With HSE06, we obtain for trigonal Li<sub>2</sub>Tl<sub>3</sub>MoF<sub>9</sub> (space group P-3m1, No. 164) a computed electronic band gap of 2.21 eV.
Calculations on tetragonal Ra<sub>2</sub>CuSi<sub>2</sub>O<sub>7</sub> (space group P-42<sub>1</sub>m, No. 113) with HSE06 yield a computed electronic band gap of 3.86 eV.
Calculations on rhombohedral NiReF<sub>6</sub> (space group R-3, No. 148) with HSE06 yield a computed electronic band gap of 4.00 eV.
Calculations on triclinic CsRbGeOSe<sub>2</sub> (space group P-1, No. 2) with HSE06 yield a computed electronic band gap of 3.32 eV.
With GW (G0W0 from r²SCAN), we obtain for tetragonal Mg<sub>3</sub>PN (space group P4/mbm, No. 127) a computed electronic band gap of 2.66 eV.
Calculations on monoclinic C<sub>6</sub>H<sub>5</sub>NO<sub>2</sub>S<sub>3</sub> (space group P2<sub>1</sub>/c, No. 14) with HSE06 yield a computed electronic band gap of 3.73 eV.
Calculations on Sc8P3Te3S (space group R-3m) with r2SCAN yield a computed electronic band gap of 0.00 eV.
Calculations on monoclinic C<sub>10</sub>H<sub>14</sub>FN<sub>5</sub>O<sub>5</sub> (space group P2<sub>1</sub>, No. 4) with HSE06 yield a computed electronic band gap of 4.85 eV.
Calculations on tetragonal BaSr<sub>2</sub>MgO (space group P4/mmm, No. 123) with r²SCAN+rVV10 yield a computed electronic band gap of 0.00 eV.
With HSE06, we obtain for Y5BiSe4 (space group C2/m) a computed electronic band gap of 0.00 eV.
When Na2SrGeS4 (R3c) is measured, the band gap is 3.8 eV (powder, optical absorption edge). Calculations on rhombohedral Na<sub>2</sub>SrGeS<sub>4</sub> (space group R3c, No. 161) with HSE06 yield a computed electronic band gap of 3.82 eV.
Calculations on monoclinic TlGa<sub>2</sub>PaCl<sub>8</sub> (space group P2/m, No. 10) with HSE06 yield a computed electronic band gap of 2.15 eV.
With r²SCAN+rVV10, we obtain for orthorhombic BaLaPdSe<sub>3</sub> (space group Cmcm, No. 63) a computed electronic band gap of 0.00 eV.
Calculations on hexagonal RbKNaBi (space group P6<sub>3</sub>mc, No. 186) with HSE06 yield a computed electronic band gap of 0.39 eV.
With HSE06, we obtain for monoclinic ordered K<sub>1.5</sub>Li<sub>0.5</sub>PaSe<sub>3</sub> (space group C2/m, No. 12) a computed electronic band gap of 2.36 eV.
Calculations on monoclinic Rb<sub>4</sub>PdPtAs<sub>2</sub> (space group C2/m, No. 12) with r²SCAN+rVV10 yield a computed electronic band gap of 0.00 eV.